Computed values

Ag4GeTe3 (space group R-3m) / DFT (PBE) / magnetic moment per atom 0.0 μB/atom
CsTaAs2 (space group C2/c) / r2SCAN+rVV10 / magnetic moment per atom 0.0 μB/atom
MnTeO5 (space group P-1) / r2SCAN+U / magnetic moment per atom 0.0 μB/atom
Hf2IrGe (space group Cmc2_1) / r2SCAN meta-GGA / magnetic moment per atom 0.0 μB/atom
Ra2BaUO6 (space group P1) / DFT (PBEsol) / magnetic moment per atom 0.0 μB/atom
FeCoPt2 (space group Imm2) / r2SCAN+rVV10 / magnetic moment per atom 1.5 μB/atom
Be2Al2O5 (space group C2/c) / r2SCAN meta-GGA / magnetic moment per atom 0.0 μB/atom
BaCoO3 (space group P212121) / r2SCAN meta-GGA / magnetic moment per atom 0.0 μB/atom
germanium oxide (space group P4_12_12) / r2SCAN+rVV10 / magnetic moment per atom 0.0 μB/atom
MgTlBi (space group P-62m) / r2SCAN+rVV10 / magnetic moment per atom 0.0 μB/atom
AgLa2CuSe4 (space group P21) / r2SCAN meta-GGA / magnetic moment per atom 0.0 μB/atom
KSrTaO4 (space group P3m1) / HSE06 hybrid DFT / magnetic moment per atom 0.0 μB/atom
SmN (space group P63mc) / DFT (PBE) (remark: 4f moments left out) / magnetic moment per atom 0.0 μB/atom [expt.: SmN (Fm-3m): net moment 0.0175 μB/atom (roughly, with spin and orbital parts nearly cancelling)]
Sc5GeSi2 (space group Cmcm) / r2SCAN meta-GGA / magnetic moment per atom 0.0 μB/atom
Pb2(PO4)I (space group P-1) / r2SCAN meta-GGA / magnetic moment per atom 0.0 μB/atom
AlMo3O6 (space group R-3) / r2SCAN+U / magnetic moment per atom 0.0 μB/atom